TiSiO4 [C2], (001) biaxial strain, ε = +1.5%
functional: GGA-PBE
volume per atom: 21.4 Å³ per atom

SnGeAs2 [I-42d]
functional: GGA-PBEsol
volumetric mass density: 5.914 g cm⁻³
⟨d_NN⟩: 2.557 Å
a-axis lattice constant: 6.917 Å
length of lattice vector c: 8.009 Å
average of the 2 shortest interatomic distances from the As site: 2.463 Å

Ge9Si [R3m], (10-10) biaxial strain, ε = +1.5%
functional: GGA-PBE
a-axis lattice constant: 4.043 Å
length of lattice vector c: 50.27 Å
volumetric mass density: 4.722 g cm⁻³
⟨d_NN⟩: 2.479 Å
shortest Ge–X distance (X in the first shell): 2.451 Å
d_max from Ge to its first coordination shell: 2.526 Å

PdPtGe2 [Pmc21]
functional: GGA-PBEsol
volume per atom: 16.0 Å³ per atom

VNb2TaC4 [R3m], under uniaxial strain of +1.5% in the [0001] direction, other dimensions fixed
functional: GGA-PBE
electronic DOS in a window of about ±0.2 eV centered on the Fermi energy: 0.414 states/eV per atom
strain-induced change in total energy: 3.764 meV/atom
uniaxial normal stress (compression negative): 7.740 GPa

kochkarite (PbBi4Te7) [P-3m1]
functional: PBE+D3(BJ)
a-axis lattice constant: 4.409 Å
length of lattice vector c: 23.82 Å
volumetric mass density: 8.019 g cm⁻³
⟨d_NN⟩: 3.117 Å
shortest Bi–X distance (X in the first shell): 3.066 Å
d_max from Bi to its first coordination shell: 3.244 Å
expt.: a = 4.44 Å (GeSb4Te7 type, trigonal, cell with tripled c axis), density = 7.94 g/cm³ (kochkarite, measured specific gravity, natural mineral)

InGa3Al2N6 [Cm], (001) biaxial strain, ε = +1.5%
functional: PBE+D3
effective mass of electrons: 0.17 mₑ

Ag2ZnPbS4 [I-42m], (100) biaxial strain, ε = -1.2%
functional: GGA-PBE
strain-induced change in total energy: 1.041 meV/atom
mean in-plane stress (negative in compression): -0.552 GPa

Gd3Co3C [Fd-3m]
functional: PBE+U
ΔH_f: -0.07 eV per atom

ZrTiSe4 [P-4m2]
functional: GGA-PBE
volume per atom: 22.9 Å³ per atom
expt.: ZrTiSe4 (P2/m): volume = 23.13 Å³/atom (diffraction)

NbC [P63/mmc]
functional: GGA-PBEsol
ΔH_f: -0.44 eV per atom
expt.: NbC (Fm-3m): formation enthalpy = -33.2 kcal/mol (298 K)

GdScFe4 [F-43m]
functional: MACE-MPA-0 (machine-learned potential)
remark: not the ground state
volume per atom: 15.3 Å³ per atom

IrCoCu4Al6 [P2/m], external pressure of 8 GPa
functional: GGA-PBEsol
volume per atom: 12.9 Å³ per atom

LaYAl2O6 [R32]
functional: GGA-PBEsol
lowest q = 0 optical phonon frequency ν_opt (minus sign if imaginary): -87.81 cm^-1
mean electronic dielectric constant ε_∞: 4.497

Au4GeSiSb4 [Amm2]
functional: LDA
calculated band gap: 0.00 eV

perovskite YCrO3, (001) biaxial strain, ε = +3%
functional: BLYP
remark: not the ground state
net magnetization: 0.60 μB/atom